Computed values

monoclinic OsTe₂Br₁₂ [C2/m, #12] by DFT-r2SCAN => maximum spin magnetic moment on a single atom 1.332 μ_B
tetragonal cesium manganese fluoride (Cs₂MnF₄) [I4/mmm, #139] by OFR2 => maximum spin magnetic moment on a single atom 4.538 μ_B
orthorhombic potassium rubidium manganese fluoride (KRbMnF₅) [Pmmm, #47] by DFT-r2SCAN => maximum spin magnetic moment on a single atom 3.727 μ_B
tetragonal Li₂MnSiSe₄ [I4̄2m, #121], biaxially strained by +2.25% in the (001) plane by PBEsol+SOC => maximum spin magnetic moment on a single atom 4.297 μ_B, maximum on-site orbital magnetic moment (absolute value) 0.019 μ_B
Ca2MnO3 [Immm], +3.6% uniaxial strain along [010] by WC => maximum spin magnetic moment on a single atom 4.512 μ_B
CdMnS2 [Cm] by DFT (LDA) => maximum spin magnetic moment on a single atom 4.061 μ_B
trigonal barium europium antimonide (Ba₂EuSb₂) [P3̄m1, #164] by EV93 => maximum spin magnetic moment on a single atom 6.666 μ_B
LiLa2RuO6 [P21/c] by AM05 => maximum spin magnetic moment on a single atom 1.810 μ_B; vs experiment: ordered moment = 2.2 μB (for Ru, give or take 0.2, by neutron diffraction)
orthorhombic Cd₃MnS₃Se [Amm2, #38], +2% biaxial (001) strain at constant perpendicular cell length by DFT-HSE06 => maximum spin magnetic moment on a single atom 4.503 μ_B
Pr2O2S [P-3m1], +0.5% biaxial strain in the (11-20) plane by DFT-r2SCAN => maximum spin magnetic moment on a single atom 1.834 μ_B
orthorhombic magnesium vanadium oxide (MgVO₃) [Cmcm, #63], biaxially strained by -3% in the (010) plane by PBEsol+SOC => maximum spin magnetic moment on a single atom 0.989 μ_B, maximum on-site orbital magnetic moment (absolute value) 0.023 μ_B
GdSF [P4/nmm] by DFT-PBEsol => maximum spin magnetic moment on a single atom 6.786 μ_B
tetragonal GdCdAsO [P4/nmm, #129], biaxially strained by -1.6% in the (001) plane by r2SCANh => maximum spin magnetic moment on a single atom 6.782 μ_B
monoclinic CuGeF₄ [C2/c, #15], 3 GPa by r2SCAN0 => maximum spin magnetic moment on a single atom 0.852 μ_B
tetragonal strontium gadolinium scandium oxide (SrGd₂Sc₂O₇) [I4/mmm, #139] by PBE+U => maximum spin magnetic moment on a single atom 6.850 μ_B
cubic TiFe₄Ir intermetallic [F4̄3m, #216], parallel spins by HISS => maximum spin magnetic moment on a single atom 3.017 μ_B
monoclinic BaLaNiSbO₆ [Cm, #8], 4 GPa by DFT-PBEsol => maximum spin magnetic moment on a single atom 1.538 μ_B
cubic barium uranium chromium oxide (Ba₂UCrO₆) [Fm3̄m, #225] by PBEsol+U => maximum spin magnetic moment on a single atom 2.649 μ_B
Mn3IrRhS8 [Cm], at 4 GPa by DFT-HSE06 => maximum spin magnetic moment on a single atom 4.482 μ_B
InMnGaH6 [P312] by MS2 => maximum spin magnetic moment on a single atom 0.942 μ_B
rhombohedral zinc lanthanum manganese oxide (ZnLa₂MnO₆) [R3̄, #148] by B3LYP => maximum spin magnetic moment on a single atom 2.665 μ_B
monoclinic lithium uranium telluride (Li₂UTe₃) [C2/m, #12] by DFT-r2SCAN => maximum spin magnetic moment on a single atom 2.253 μ_B
monoclinic lanthanum nickel platinum oxide (La₂NiPtO₆) [C2/m, #12], ++− spin pattern by LDA+U => maximum spin magnetic moment on a single atom 1.658 μ_B, energy relative to the FM-initialized state -5.968 meV per Ni atom
rhombohedral iron bromide (FeBr₃) [R3̄, #148] by TASK (remark: not the ground state) => maximum spin magnetic moment on a single atom 4.052 μ_B; vs experiment: ordered moment = 4.9 μB (single crystal, for Fe, 4.8 K, single-crystal neutron diffraction)
orthorhombic Sr₂NiTeO₆ [Immm, #71], parallel spins by PBEsol+U => maximum spin magnetic moment on a single atom 1.823 μ_B
BaSrZrMnO6 [F-43m], spins parallel by DFT-HSE06 => maximum spin magnetic moment on a single atom 2.586 μ_B
cubic calcium manganese fluoride (CaMnF₆) [Fm3̄m, #225] by OFR2 => maximum spin magnetic moment on a single atom 2.664 μ_B
triclinic C₁₄H₁₀Cl₄FeO₂S₇ [P1̄, #2], 4 GPa by TASK => maximum spin magnetic moment on a single atom 4.006 μ_B
trigonal RbCrS₂O₈ [P3̄, #147] by mBJ => maximum spin magnetic moment on a single atom 2.739 μ_B
rhombohedral LiNi₂IO₆ [R3, #146] by BEEF-vdW => maximum spin magnetic moment on a single atom 1.500 μ_B
rhombohedral nickel platinum fluoride (NiPtF₆) [R3̄, #148] by PBEsol+U => maximum spin magnetic moment on a single atom 1.849 μ_B
orthorhombic copper cadmium tin oxide (Cu₂CdSnO₄) [Imm2, #44] by SCAN (remark: not the ground state) => maximum spin magnetic moment on a single atom 0.636 μ_B